Calculated properties

formula  symmetry  system  theory  remark  result  experimental value
rhombohedral BiFeO$_{3}$  R3c, rhombohedral  under an applied pressure of 3 GPa  PBE  -  lattice constant a 5.584 Å; lattice constant c 13.78 Å; density 8.378 g/cm³; mean distance to the nearest neighbour 2.023 Å  BiFeO3 (R3c) at ambient pressure: density = 8.39 g/cm³ (polycrystal, X-ray); BiFeO3 (rhombohedral, R3c) at ambient pressure: a = 5.563, c = 13.829 Å (ceramic, X-ray diffraction)
NaNiO2  P63/mmc  -  r²SCAN  -  magnetic moment 0.25 μB per atom  -
anatase TiO2  I41/amd  -  PBEsol  -  energy relative to the Pbca structure -6.95 meV/atom  -
BaPbOS  R3m, rhombohedral  uniaxial strain ∥ [0001]: +2%  HSE06@PBE  -  computed band gap 2.78 eV  -
rocksalt BaSe  -  +0.75% (001) biaxial strain  PBE+D3(BJ)  -  computed band gap 1.89 eV  unstrained BaSe (NaCl type, Fm-3m): band gap = 3.42 eV (single crystal, 2 K, indirect, X conduction band to Γ valence band)
rocksalt KCl  Fm-3m, cubic  -2.4% (001) biaxial strain  WC  -  computed band gap 5.10 eV  unstrained KCl (NaCl structure, Fm-3m): band gap = 8.5 eV (approximate value)
BaTiO3  I4/m  -1% biaxial strain in the (001) plane  PBE  -  electron effective mass 2.16 electron masses  unstrained BaTiO3 (P4mm): electron mass = 6.5 m_e
rocksalt ZrN  -  -  r²SCAN  -  density of states within about 0.2 eV of the Fermi level 0.323 states/eV per atom; mean Fermi velocity 10.50 10⁵ m/s; shear modulus (Hill average) 156.3 GPa; Young's modulus (Hill average) 391.5 GPa; elastic constant C11 557.0 GPa; elastic constant C12 117.2 GPa  shear modulus = 157 GPa (cubic rocksalt), Young's modulus = 340 GPa (sound velocity), C11 = 471 GPa (rock salt), C12 = 88 GPa (rock salt)
Ge$_{5}$Si$_{3}$  Cm, monoclinic  -3% (001) biaxial strain  PET-OMAD-S (machine-learned potential)  -  energy relative to the unstrained cell 19.40 meV/atom; mean in-plane stress, positive in tension -4.945 GPa  -
MgZnSiGeO$_{6}$  R3, rhombohedral  +3% (0001) biaxial strain  PBEsol  doubtful  hole mass (harmonic mean over directions) 3.008 m_e  -
AgCu$_{5}$Pb$_{2}$  Amm2, orthorhombic  -  RPBE  -  density of states within about 0.2 eV of the Fermi level 0.305 states/eV per atom  -
TlAlPAs  Pmm2, orthorhombic  -  r²SCAN  without LO-TO splitting  highest zone-center phonon 400 cm⁻¹  -